PET-OMAD-S (machine-learned potential) predicts that ScBiS3 (#161) (uniaxial strain ∥ [1-100]: +0.8%) has a cell volume per atom of 23.4 Å³ per atom.
PBE0 gives CsYW2O8 (#164) a cell volume per atom of 22.0 Å³ per atom.
WC gives Sn5C3Ge2 (#119) a ΔEf of 0.68 eV atom⁻¹.
PBEsol predicts that Nb2O5 (C2/m) (+1.6% uniaxial strain along [100]) has a strain energy of 0.468 meV atom⁻¹ and a stress along the uniaxial loading direction (positive for tension) of 0.542 GPa.
Experimentally, ZnSe (P63mc) has a volume of 22.39 Å³/atom (diffraction). LDA gives wurtzite ZnSe (P63mc) a cell volume per atom of 22.2 Å³ per atom.
HSE06 predicts that HfTa2WO10 (#99) has a computed band-gap energy of 3.01 eV.
PBEsol gives Pb2O3 (#14) (remark: without LO-TO splitting) an ω_max(Γ) of 546 1/cm.
As measured, NbGe2 (phase not stated) has a band gap of 0 eV (metallic, no gap). HSEsol+SOC gives NbGe2 (#70) a computed band-gap energy of 0.00 eV.
HSEsol gives CuGa4AlTe8 (P-42m) a computed min. direct gap of 0.908 eV.
In experiments on ReSTe (F-43m), the volume is 21.11 Å³/atom (296 K, diffraction). r²SCAN gives ReSTe (F-43m) a cell volume per atom of 21.7 Å³ per atom.
PET-OMat-S+D3(BJ) (machine-learned potential) gives In2Ga2SSe3 (Pm) (-2% biaxial strain in the (001) plane) a strain energy of 6.317 meV atom⁻¹ and a mean in-plane stress (negative in compression) of -2.037 GPa.
Measurements on SiC (27-layer polytype, R3m) find a volume of 10.34 Å³/atom (diffraction). HSE06 predicts that SiC (P3m1) has a cell volume per atom of 10.3 Å³ per atom.
PBEsol gives InCl (#63) (ε_biax = +1.5% in the (001) plane, all other strains zero) a computed min. direct gap of 1.167 eV.
HSE06 gives La2Ir2Ni (#71) a computed band-gap energy of 0.00 eV.
r²SCAN predicts that MgCd3Te4 (#25) (remark: without LO-TO splitting) has an ω_max(Γ) of 252 1/cm.
LDA predicts that HfNbSe4 (#10) has a DOS within ~0.2 eV of EF of 0.456 states/eV per atom.